Compound; Space group; System; experimental value; Theory; Calculated electronic band gap [eV]
ordered Sc0.75Al0.25N; Pm-3m, cubic; -; -; LC-ωPBE; 6.33
FrPdH; Cmcm, orthorhombic; -; -; r2SCAN+rVV10; 1.16
Sc3HfTa2P6; C2/m, monoclinic; -; -; HSEsol; 0.00
AgCu2PS4; Pmn21, orthorhombic; (001) plane strained biaxially by +0.8%; -; HSE06; 2.39
TiSn3S6Te2; P3m1; -; -; r2SCAN+D3(BJ)+SOC; 0.00
silver copper sulfide (AgCuS); P63/mmc, hexagonal; -; AgCuS (room-temperature orthorhombic (beta), Cmc21): band gap 1.25 eV (powder, 300 K, diffuse reflectance); SCAN; 0.00
Al2Se2S; Cm, monoclinic; -; -; mTASK; 3.82
ZrSn2S2Se4; P3m1, trigonal; under uniaxial strain of +1.2% in the [0001] direction; -; HSEsol; 1.14
Sn2Ge7Si3; P3m1, trigonal; -; -; HSE06; 0.00
Mg2HgO3; P4/nmm, tetragonal; -; -; HSE06; 0.00
K4GaBr5; I4; -; -; WC; 3.29
Cs2K2BeSb2; R-3m, rhombohedral; fixed Cs2K2BeAs2 cell; -; r²SCAN; 1.61
ordered Ca0.25Sr0.75S; P4/mmm, tetragonal; -; -; GW (G0W0 from HSE06); 4.43
Ba2Cu2CoO2Se2; I4/mmm, tetragonal; -; -; PBEsol+SOC; 0.00
Cs5AgCl4; I4/mmm, tetragonal; under uniaxial strain of -0.8% in the [001] direction; -; PBEsol; 1.37
InGa5Sb6; P3m1, trigonal; -; -; B3LYP; 0.60
Cu2InGa; P4/mmm; on the lattice of Ir2InGa; -; HSE06; 0.00
InZn3GaSe6; R3m, rhombohedral; -; -; HSE06+D3(BJ); 0.46
Ba2SrCaCd; P4/mmm; -; -; vdW-DF-cx; 0.00
Ca2SnGeSe4; P2/m, monoclinic; -; -; GW (G0W0 from HSE06); 1.73
MgZnTe2; P-4m2; -1.2% uniaxial strain along [001]; -; HSE06; 2.47
La2TaNb3Ir4; C222, orthorhombic; -; -; HSE06; 0.00
Cu3Zn5; Cmmm; on the lattice of Pt3Zn5; -; PBEsol; 0.00
ScInSSe; R3m, rhombohedral; -; -; optB88-vdW; 0.28
NaRhSe2; R3m, rhombohedral; -; -; PBEsol; 0.42
Ca4As2ClI; R-3m, rhombohedral; -; -; r2SCANh+SOC; 2.25
SrCa5Se6; C2/m, monoclinic; -; -; HSE06; 3.05
Cd4HgSSeTe3; Cm, monoclinic; -; -; HSE06; 0.84
MgCdGe2P3As; P1, triclinic; uniaxial [010] strain of +4.5%, laterally clamped; -; B1WC; 1.53
Rb2ZrCl2Br4; C2/m, monoclinic; under uniaxial strain of +1% in the [010] direction; -; DD-RSH-CAM; 5.71
Ba2TiZrO6; Amm2, orthorhombic; -; Ba2TiZrO6 (alloy, Pm-3m): band gap 3.3 eV (diffuse reflectance); DD-PBE0; 4.60
HfZr2S4Se2; P-3m1, trigonal; -; -; BEEF-vdW; 0.65